LDA run on Se4 Sn1 V1, nanosheet finished: E_f = -0.4 eV/atom
PBEsol+D3(BJ) run on hexagonal ordered W0.5Mo0.5S2 (P-6m2) finished: calculated smallest valence-to-conduction band gap at the same k-point = 1.658 eV [measured: W0.5Mo0.5S2 (alloy, P63/mmc): smallest direct gap = 1.92 eV (80 K, reflectance)]
PBEsol run on trigonal Cd4 Se3 Te3 Zn2 (P3m1) finished: E_f = -0.4 eV/atom
rSCAN run on orthorhombic Au1 N3 Si2 (Cmc21), +1.2% biaxial strain in the (100) plane finished: calculated E_gap = 2.0 eV
PBEsol run on TiPtSi (F-43m) finished: V/N = 17 Å^3/atom
PBEsol run on trigonal Bi2 Ca1 Mg2 (P-3m1), +1% biaxial strain in the (0001) plane, other dimensions held finished: electron effective mass m* = 0.03 m_0
SevenNet-l3i5 (machine-learned potential) run on monoclinic Mg4 Pd1 Zn1 (C2/m), +0.5% uniaxial strain along [010] (remark: doubtful: it relaxed to a cell whose proportions differ from the given one's by over 8%) finished: V/N = 19 Å^3/atom
rev-vdW-DF2 run on tetragonal Ag1 Cu1 Sn2 (P4mm) (remark: doubtful) finished: crystallographic density Dx = 8.266 g/cm³
PBEsol run on GaInN2 (R-3m), -2.4% biaxial strain in the (0001) plane finished: out-of-plane strain ε⊥ for the (0001) orientation = 1.142 %
PBEsol run on trigonal As1 Cl1 Mn2 (P3m1) (remark: not the ground state) finished: V/N = 23 Å^3/atom
PBEsol run on Zr2P2ClBr, sheet, -2% biaxial strain in its plane finished: calculated E_gap = 0.0 eV
PBEsol run on orthorhombic ordered TiTa0.5Nb0.5O4 (Pnc2) finished: magnetic moment per atom = 0.1 μB/atom
PET-OMat-S (machine-learned potential) run on Al2Cu (P4/mmm) finished: V/N = 16 Å^3/atom [measured: Al2Cu (I4/mcm): volume = 14.96 Å³/atom (diffraction)]
PET-MAD-S 1.6 (machine-learned potential) run on cubic SrTiO3 (Pm-3m), +2% uniaxial strain along [110] finished: V/N = 12 Å^3/atom [measured: unstrained SrTiO3 (Pm-3m): volume = 11.91 Å³/atom (diffraction)]
PBEsol run on cubic Ag1 In2 Li1 (F-43m) finished: E_f = -0.1 eV/atom
PBE run on polar orthorhombic ZrO2, +1.6% uniaxial strain along [001] (remark: without LO-TO splitting) finished: maximum zone-center phonon frequency (no LO-TO splitting) = 696 cm^-1 [measured: unstrained ZrO2 (monoclinic, P21/c): highest zone-centre phonon = 757 cm⁻¹ (highest Raman-active mode, Raman spectroscopy)]
PBE+D3(BJ) run on trigonal Br1 Cl2 K3 (P-3m1), +2% biaxial strain in the (0001) plane finished: electron effective mass m* = 0.38 m_0
PBEsol run on monoclinic ordered CuGa0.5Al0.5O2 (C2/m) finished: crystallographic density Dx = 5.737 g/cm³, average nearest-neighbor distance = 1.872 Å, lattice parameter a = 11.47 Å, unit cell dimension b = 2.906 Å, lattice parameter c = 5.050 Å, cell angle beta (conventional cell) = 98.42 °
TPSS run on F1 Ge1 H6 P1, nanosheet (remark: doubtful) finished: ionisation energy = 7.1 eV
SevenNet-l3i5+D3(BJ) (machine-learned potential) run on NaBiTi2O6 (P4mm) finished: K0 = 74 GPa
PBE run on GaAlN2 (Pmn21) finished: longest Ga–X distance (X = first-shell neighbor) = 1.979 Å
PBE run on monoclinic Se (C2/m) (remark: doubtful) finished: density of states within about 0.2 eV of the Fermi energy = 0.173 states/eV per atom
PBEsol run on HfWO5 (Pm), +1.5% biaxial strain in the (100) plane finished: calculated smallest valence-to-conduction band gap at the same k-point = 0.397 eV
LDA run on orthorhombic ordered Cs0.5K0.5CaP (Pmmm) finished: E_f = -0.6 eV/atom
PET-MAD-S 1.6 (machine-learned potential) run on MgCu2-type LuAl2, +0.75% biaxial strain in the (001) plane finished: V/N = 19 Å^3/atom
r2SCAN run on Ge1 Sb2 Te4, nanosheet finished: ionisation energy = 5.0 eV
rev-vdW-DF2 run on orthorhombic S1 Sn1 (Cmce) finished: electron effective mass m* = 0.29 m_0 [measured: S1 Sn1 (Pnma): electron mass = 0.45 m_e (density-of-states, approximate)]
TPSS run on trigonal La2 O2 Se1 (P-3m1), -1% uniaxial strain along [0001] finished: harmonic mean of the directional hole effective masses = 1.000 m_0
mBJ run on Y3Si6N11 (P4bm), +2% uniaxial strain along [001], other dimensions held finished: harmonic mean of the directional hole effective masses = 1.711 m_0
PBE run on hexagonal Al3 Co9 Dy3 Si2 (P-62m) finished: E_f = -0.4 eV/atom
MACE-MPA-0 (machine-learned potential) run on hexagonal ordered Hf0.5Zr0.5 (P-6m2) (remark: without LO-TO splitting) finished: maximum zone-center phonon frequency (no LO-TO splitting) = 82 cm^-1
PBE run on YAl3O6 (C2/m), -2.4% biaxial strain in the (001) plane finished: strain energy per atom = 14.66 meV/atom, average in-plane stress (tensile positive) = -8.329 GPa